Simulation summary

| Compound | Symmetry | Case | expt. | Method | Volume [Å³/atom] |
|---|---|---|---|---|---|
| La2O3 | P-3m1 | +2.4% biaxial strain in the (10-10) plane | unstrained La2O3 (Ia-3): volume 18.62 Å³/atom (diffraction) | PET-MAD-S 1.6 (machine-learned potential) | 16.7 |
| 4H-SiC | P63mc | started as P63mc (form 1) | SiC (R3m): volume 10.35 Å³/atom (diffraction) | MACE-MPA-0 (machine-learned potential) | 10.6 |
| S$_4$SnZr | P3m1, no. 156 | - | - | r2SCAN+D3(BJ) | 23.0 |
| Ca$_2$O$_6$SnTi | P4/mmm, no. 123 | - | - | DFT (PBEsol) | 12.2 |
| cubic O$_3$PbTi | Pm-3m, no. 221 | relaxed from Pmmm | O3PbTi (P4mm): volume 12.66 Å³/atom (90 K, diffraction) | DFT (PBEsol) | 12.0 |
| AlAs$_2$In$_5$P$_4$ | Cm, no. 8 | ε$_{biax}$ = +2% in the (001) plane | - | DFT (PBEsol) | 26.1 |
| AlBa$_2$Co$_2$ | C2, no. 5 | - | - | DFT (PBE) | 25.4 |
| WMoO6 | P4/mmm | at 3 GPa | - | PET-OMAD-S (machine-learned potential) | 13.5 |
| AlCu$_2$InO$_4$ | P-3m1, no. 164 | - | - | DFT (PBEsol) | 11.8 |
| O$_8$SiZr$_3$ | P2/m, no. 10 | - | - | rigid-ion Morse (force field) | 11.7 |
| CaNa$_3$Se$_4$Y | P-43m, no. 215 | - | - | SevenNet-l3i5 (machine-learned potential) | 31.5 |
| BrCu | P6$_3$/mmc, no. 194 | - | BrCu (F-43m): volume 23.03 Å³/atom (diffraction) | SevenNet-0 (machine-learned potential) | 23.3 |
| Au | Fm-3m | - | volume 16.96 Å³/atom (diffraction) | PBE+D3 | 17.2 |
| LaSnZn | Ima2, no. 46 | - | - | DFT (PBEsol) | 25.1 |
| CNRuV | P6$_3$mc, no. 186 | - | - | SevenNet-l3i5 (machine-learned potential) | 9.7 |
| layered perovskite O$_4$RuSr$_2$ | - | ε$_{biax}$ = -1.6% in the (001) plane | unstrained O4RuSr2 (I4/mmm): volume 13.56 Å³/atom (diffraction) | MACE-MPA-0 (machine-learned potential) | 13.8 |
| AlGaHfMoO$_8$ | Cm, no. 8 | ε$_{biax}$ = +1.2% in the (010) plane | - | PET-MAD-S 1.6 (machine-learned potential) | 12.5 |
| HfSi$_4$TaZr$_2$ | Pmmm, no. 47 | - | - | DFT (PBE) | 17.4 |
| monoclinic AlGaO$_3$ | C2/m, no. 12 | - | - | DFT (PBEsol) | 10.1 |
| AlBNSb | Pmm2, no. 25 | at p = 6 GPa | - | PET-MAD-S 1.6 (machine-learned potential) | 13.8 |
| CO$_4$Si | Cmmm, no. 65 | at p = 2 GPa | - | PBE+D3(BJ) | 7.5 |
| O$_2$PbSn | P4/nmm, no. 129 | - | - | rev-vdW-DF2 | 19.3 |
| Cd3SiO5 | P4/nmm | -0.5% biaxial strain in the (001) plane | - | MACE-MPA-0+D3(BJ) (machine-learned potential) | 13.1 |
| HfSi$_8$V$_3$ | Amm2, no. 38 | uniaxial [001] strain of +0.75% | - | DFT (PBE) | 14.1 |
| fluorite-type H$_2$Ti | - | - | volume 7.25 Å³/atom (diffraction) | SCAN | 7.0 |
| AlAs$_2$Ga$_2$P | Imm2, no. 44 | ε$_{biax}$ = -1% in the (001) plane | - | GFN1-xTB (tight binding) | 22.5 |
| L21 Co$_2$MnTi | - | - | - | DFT (PBE) | 12.5 |
| γ-Ni | - | - | volume 10.94 Å³/atom (diffraction) | DFT (PBE) | 10.9 |
| In4GaAs5 | R3m | - | - | DFT (PBE) | 28.4 |
| PtRu$_{11}$ | Pmm2, no. 25 | uniaxial [100] strain of +0.75% | - | GFN1-xTB (tight binding) | 14.5 |
| GeHf$_2$O$_6$ | C222, no. 21 | at p = 0.5 GPa | - | SevenNet-0 (machine-learned potential) | 22.1 |
| Ca2GaVO6 | P21/c | - | - | CHGNet 0.3.0 (machine-learned potential) | 11.2 |